First-principles data

1T-titanium disulphide (space group P3̄m1, #164), +2.25% shear deformation between [112̄0] and [11̄00]; HSE06+D3(BJ); minimum optical phonon frequency ω_min at the Γ point (imaginary modes negative) 145.7 cm^-1
rock salt magnesium selenide, uniaxial strain ∥ [001]: +2.4%; DFT (PBEsol); volume 20.5 Å³ per atom
CsTcF6 (space group Fm-3m); DFT (PBEsol); density of states within about 0.2 eV of the Fermi energy 2.083 states/eV per atom; shear modulus (VRH average) 3.50 GPa; aggregate Young's modulus Y (VRH) 9.46 GPa; C11 27.13 GPa; C12 2.57 GPa; C44 0.95 GPa
Ca₂AuCu (space group Fm3̄m, #225); DFT (r2SCAN) (remark: without LO-TO splitting); highest-frequency Γ mode without LO–TO splitting 211 cm^-1
ordered Ta₀.₅Nb₀.₅AsO₅ (space group Amm2, #38); WC; computed E_g (direct) 3.003 eV
Ag₃SbTe₄ (space group C2/m, #12); DFT (LDA) (remark: doubtful: it includes the strain energy of another functional's geometry); ΔE_f 0.00 eV per atom
silver indium ditelluride (space group R3m, #160); HSE03 (remark: without LO-TO splitting); highest-frequency Γ mode without LO–TO splitting 191 cm^-1 [expt.: AgInTe2 (I-42d): highest zone-centre phonon = 168 cm⁻¹ (far-infrared reflectivity)]
ordered In₀.₆Al₀.₄P₀.₄As₀.₆ (space group R3m, #160), +1% biaxial strain parallel to (0001); DFT (r2SCAN); minimum optical phonon frequency ω_min at the Γ point (imaginary modes negative) 37.80 cm^-1